We ran r²SCAN on B3Al4As6P (No. 44) and found that its mean atomic volume is 18.4 Å³/atom.
When BeMn4Se3Te2 (No. 44) is calculated with r²SCAN (remark: not the ground state), the mean atomic volume is 26.4 Å³/atom.
We ran HSE06+D3(BJ) on C6H8In2O4 (No. 2) and found that its computed smallest valence-to-conduction band gap at the same k-point is 4.695 eV.
We ran HSE06+D3(BJ) on CClN (No. 107) (remark: doubtful) and found that its directional harmonic mean hole mass ⟨1/mh*⟩⁻¹ is 1.613 m_0.
Experiment gives NiMoO4 (C2/m) an ordered moment of 1.45 μB (for Ni, 1.5 K, neutron powder diffraction). When alpha-NiMoO4 (C2/m) is calculated with B3PW91, the maximum site-projected spin moment is 1.700 μ_B.
When SbS (No. 194) is calculated with r²SCAN, the density of states within about 0.2 eV of the Fermi energy is 0.429 states/eV per atom and the mean Fermi velocity ⟨vF⟩ is 9.049 10⁵ m/s.
When CsTlCu2Br4 (No. 23) is calculated with LDA, the mean atomic volume is 28.6 Å³/atom.
We ran GLLB-SC on Zn6S2Te3Se (No. 1) (under 2 GPa) and found that its electron band mass is 0.13 m_0.
We ran r²SCAN on TaAg2Al2Ge (No. 139) and found that its computed bandgap energy is 0.00 eV.
We ran r²SCAN on TaPb2 (Fddd) and found that its largest Pb–ligand distance in the first coordination shell is 3.749 Å.
Experiment gives GeO2 (P42/mnm) a volume of 9.26 Å³/atom (diffraction). When germanium dioxide (No. 40) is calculated with r²SCAN, the mean atomic volume is 16.3 Å³/atom.
When GaAlAs2 (Cm) is calculated with r²SCAN, the computed smallest valence-to-conduction band gap at the same k-point is 1.458 eV.